First-principles data

At the DFT (LDA) level, 2H-YCuO2 in P6_3/mmc (remark: doubtful) shows a hole effective mass m_h* harmonically averaged over directions of 1.995 m_0.
At the DFT (PBE) level, In2Al3N5 in R-3m ((0001) biaxial strain, ε = -1.2%) (remark: doubtful) shows a conduction-band effective mass of 0.36 m_0.
At the MACE-MPA-0+D3(BJ) (machine-learned potential) level, Ga3AlP4 in R3m shows a heat of formation of -0.5 eV atom⁻¹.
At the rVV10 level, ZrSn3Se8 in P-3m1 shows a heat of formation of -0.6 eV atom⁻¹.
According to PET-OMat-S (machine-learned potential), Ta3SbSe16I2 in F222 (remark: without LO-TO splitting) has a highest phonon wavenumber at q = 0 (without LO–TO splitting) of 268 cm^-1.
According to PBE+D3(BJ), Cu2PbGeSe4 in I-4 (-3% biaxial strain in the (001) plane) (remark: doubtful: the gap is so narrow that the bands may be crossed or inverted) has a calculated lowest direct band-gap energy E_dir of 0.482 eV.
According to hybrid DFT (HSE06), a two-dimensional structure of ZrSnSe4 has an electron affinity (EA) of 6.2 eV.
According to HSE06@PBE, PbSnO3 in Pm-3m (same cell size and shape as BaSnO3) has a calculated electronic band gap of 2.1 eV. Experiment gives unstrained PbSnO3 (Fd-3m) a band gap of 2.8 eV (powder, UV-vis diffuse reflectance).
According to DFT (r2SCAN), SiC in Pmm2 ((010) biaxial strain, ε = +1.2%) has a calculated electronic band gap of 0.0 eV. In experiments on unstrained SiC (6H, P63mc), the band gap is 3.02 eV.
At the DFT (r2SCAN) level, SnSi4Ge5 in I-4 (-1.6% uniaxial strain parallel to [001]) shows an a of 8.969 angstrom, a unit-cell edge length c of 5.565 angstrom, a density of 4.408 g cm⁻³, an average distance from each atom to its closest neighbor of 2.418 angstrom, a min. Si–1NN distance of 2.394 angstrom and a d_max from Si to its first coordination shell of 2.415 angstrom.
According to DFT (LDA), tetragonal SiS2 ((001) biaxial strain, ε = +0.75%) has a strain energy per atom of 0.090 meV atom⁻¹ and a mean biaxial stress (tension positive) of 0.141 GPa.
At the DFT (PBE) level, Fe2Ni in P-3m1 ((0001) biaxial strain, ε = +2%) shows an a of 2.572 angstrom, a unit-cell edge length c of 6.196 angstrom, a density of 7.971 g cm⁻³, an average distance from each atom to its closest neighbor of 2.517 angstrom, a min. Ni–1NN distance of 2.517 angstrom and a d_max from Ni to its first coordination shell of 2.572 angstrom.
According to DFT (PBEsol), HfSiGe2 in R3m has a density of 6.000 g cm⁻³, an average distance from each atom to its closest neighbor of 2.461 angstrom, an a of 3.971 angstrom, a unit-cell edge length c of 21.39 angstrom and a mean bond length between the Hf site and its 4 nearest neighbours of 2.622 angstrom.
According to DFT (PBE), VTaO4 in Cmmm (+1.2% uniaxial strain along [001]) has a V/N of 11 Å3/atom.
At the DFT (r2SCAN) level, BaCd2P2 in P-3m1 (remark: doubtful: it includes the strain energy of another functional's geometry) shows a heat of formation of -0.7 eV atom⁻¹.
At the PBE+D3 level, InGa2AlS6 in Cm (remark: doubtful) shows a hole effective mass m_h* harmonically averaged over directions of 1.029 m_0.
At the HSE06@PBE level, SiSbAsO7 in P6_3 (at a pressure of 20 GPa) shows a calculated lowest direct band-gap energy E_dir of 4.002 eV.
At the PET-OMat-S (machine-learned potential) level, MoReSe4 in P-6m2 (remark: doubtful: it includes the strain energy of another functional's geometry) shows a heat of formation of -0.4 eV atom⁻¹.
According to WC, Hf3VO8 in C2/m has a max. atomic spin moment m_s of 0.968 μ_B.
At the PET-OMAD-S (machine-learned potential) level, ZnSiN2 in R3m shows a modulus of rigidity (Hill average) of 91.39 GPa, a Young's modulus E in the Hill approximation of 234.8 GPa, a single-crystal elastic constant C11 of 326.0 GPa, a single-crystal elastic constant C12 of 114.3 GPa, a single-crystal elastic constant C13 of 97.74 GPa and a single-crystal elastic constant C33 of 363.1 GPa.
According to DFT (LDA), Sn2GeSi in C2/m ((100) plane strained biaxially by +4.5%, remaining dimensions unchanged) has a strain energy per atom of 44.07 meV atom⁻¹ and a mean biaxial stress (tension positive) of 5.370 GPa.
At the DFT (PBE) level, KSrHfBiO6 in F-43m ((111) plane strained biaxially by +1.5%, remaining dimensions unchanged) (remark: doubtful) shows a calculated electronic band gap of 1.0 eV.
At the DFT (PBEsol) level, a two-dimensional structure of ZrSe3 (biaxially strained in plane by -0.8%) shows an average distance from each atom to its closest neighbor of 2.551 angstrom, a vertical height h between the lowest and highest atoms of 6.193 angstrom, a min. Zr–1NN distance of 2.723 angstrom and a d_max from Zr to its first coordination shell of 2.826 angstrom.
According to DFT (PBEsol), WGeSi in I4mm ((001) biaxial strain, ε = -1%) has an average DOS within approximately ±0.2 eV of the Fermi level of 0.169 states/eV per atom, a ⟨v_F⟩ of 5.074 10⁵ m/s, a strain energy per atom of 4.807 meV atom⁻¹ and a mean biaxial stress (tension positive) of -5.017 GPa.
At the DFT (r2SCAN) level, ScAuSi in P-6m2 ((0001) biaxial strain, ε = -1.5%) (remark: doubtful: the average over energy may be far from the value at the Fermi level itself, and can even change the other way) shows an average DOS within approximately ±0.2 eV of the Fermi level of 0.244 states/eV per atom.
According to GW (G0W0@PBE), ScInN2 in Pmmn has a calculated electronic band gap of 2.3 eV.
According to revPBE+D3(BJ), wurtzite AlSb has a single-crystal elastic constant C33 of 122.5 GPa, a single-crystal elastic constant C44 of 23.99 GPa, a Voigt-Reuss-Hill Poisson ratio ν_VRH of 0.277, a hardness (Vickers, empirical estimate) of 4.593 GPa, a polycrystalline longitudinal elastic wave velocity v_l of 4.761 km s⁻¹ and a transverse elastic wave velocity in the polycrystal of 2.645 km s⁻¹. Measurements on AlSb (F-43m) find a Poisson's ratio of 0.268 (isotropic average of measured elastic constants), a longitudinal speed of sound of 4.91 km/s and a transverse speed of sound of 2.84 km/s. Measurements on AlSb (sphalerite, F-43m) find a microindentation hardness of 400 kgf/mm² (50 g load).
According to DFT (PBE), InAlPAs in Pmm2 (same cell size and shape as InGaPAs) has a modulus of rigidity (Hill average) of 34.60 GPa and a Young's modulus E in the Hill approximation of 87.39 GPa.
At the DFT (PBEsol) level, RuO2 in P4_2/mnm shows a N(E_F) of 0.571 states/eV per atom.
At the DFT (LDA) level, Cu2ScGaO4 in Imm2 shows a calculated electronic band gap of 1.4 eV.
At the DFT (PBEsol) level, LaTaO4 in I-4m2 (+1% uniaxial strain parallel to [110]) shows an a of 4.028 angstrom, a unit-cell edge length c of 11.87 angstrom, a density of 6.622 g cm⁻³, an average distance from each atom to its closest neighbor of 2.035 angstrom, a min. O–1NN distance of 1.970 angstrom and a d_max from O to its first coordination shell of 2.027 angstrom.
At the AM05 level, InGaN2 in P3m1 ((11-20) biaxial strain, ε = +3%) shows a strain energy per atom of 20.15 meV atom⁻¹ and a mean biaxial stress (tension positive) of 7.673 GPa.